Computed values

Within r2SCAN meta-GGA, Ag2Al5Zr (space group P4mm, tetragonal) is found to have a volume per atom of 16.8 Å³/atom.
Within r2SCAN+U+rVV10, MnO7Se2 (space group C2/c, monoclinic) is found to have a volume per atom of 15.0 Å³/atom.
Within r2SCAN+U+rVV10, CoHPO3·H2O (space group Pnma, orthorhombic) is found to have a volume per atom of 9.5 Å³/atom. Experimentally, CoPH3O4 (Pca21) has a volume of 10.02 Å³/atom (diffraction).
Within r2SCAN meta-GGA, B6La (space group Pm-3m, cubic) is found to have a volume per atom of 10.2 Å³/atom. As measured, B6La (Pm-3m) has a volume of 10.26 Å³/atom (diffraction).
Ga5InSb29 (space group P3m1, trigonal) was studied in r2SCAN+rVV10, where its volume per atom equals 29.9 Å³/atom.
Within r2SCAN meta-GGA, Ag2GeLa2O10Ti2 (space group I4/mmm, tetragonal) is found to have a volume per atom of 12.2 Å³/atom.
Within r2SCAN+rVV10, S3Sc2Tl (space group P-3m1, trigonal) is found to have a volume per atom of 21.6 Å³/atom.
Within r2SCANh, Mg2Nb2O7 (space group C2/m) is found to have a volume per atom of 13.4 Å³/atom.
Within r2SCAN+rVV10, Bi2Pt2AuTe4 (space group P-3m1) is found to have a volume per atom of 25.7 Å³/atom.
Within r2SCAN meta-GGA, AuHgPd4Y (space group Cmmm, orthorhombic) is found to have a volume per atom of 17.5 Å³/atom.
Within r2SCAN meta-GGA, Ge3RbSn2 (space group C2/m, monoclinic) is found to have a volume per atom of 27.5 Å³/atom.
Within HSEsol, O5Sc2Si (space group Pnnm, orthorhombic) is found to have a volume per atom of 13.3 Å³/atom.